First-principles data

When BaLu2O4 (Fd-3m) is calculated with PET-OMat-S (machine-learned potential) (remark: without LO-TO splitting), the top optical phonon is 573 cm-1. We ran vdW-DF2 on Zn₃MgO₄ (P-4m2) (lattice fixed to that of CdZn₃O₄) (remark: without LO-TO splitting) and found that its top optical phonon is 510 cm-1. We ran r2SCAN on AgSrO₂ (C2/m) (-1.2% uniaxial deformation along [001]) (remark: without LO-TO splitting) and found that its top optical phonon is 520 cm-1. We ran HSE06 on Sr4ZnIn (P4/mmm) (-2.4% uniaxial strain along [001]) (remark: without LO-TO splitting) and found that its top optical phonon is 115 cm-1. When PtSSe (R-3m) (+5.4% shear strain between [1-100] and [0001]) is calculated with r2SCAN+D3(BJ) (remark: without LO-TO splitting), the top optical phonon is 337 cm-1. When SnCdAsSb (R3m) is calculated with PBEsol (remark: without LO-TO splitting), the top optical phonon is 221 cm-1. When Ni₅GeAl (P4/mmm) is calculated with HSE06 (remark: doubtful: it relaxed to a cell whose proportions differ from the given one's by over 8%; without LO-TO splitting), the top optical phonon is 370 cm-1. When Sn₂LiI₅ (C2) (+2% uniaxial deformation along [100]) is calculated with PBEsol (remark: without LO-TO splitting), the top optical phonon is 214 cm-1. When BaSn2 (P-3m1) is calculated with GAM (remark: without LO-TO splitting), the top optical phonon is 134 cm-1. When monoclinic WP₂ (-1.5% biaxial strain parallel to (100)) is calculated with r2SCAN (remark: without LO-TO splitting), the top optical phonon is 486 cm-1. As measured, unstrained WP2 (C2/m) has a highest zone-centre phonon of 508 cm⁻¹ (single crystal, Raman scattering). When Ir₂CoSi₆ (P-3m1) is calculated with PET-OMat-S (machine-learned potential) (remark: without LO-TO splitting), the top optical phonon is 360 cm-1. We ran PBEsol on RuAl2 (Fddd) (remark: without LO-TO splitting) and found that its top optical phonon is 470 cm-1.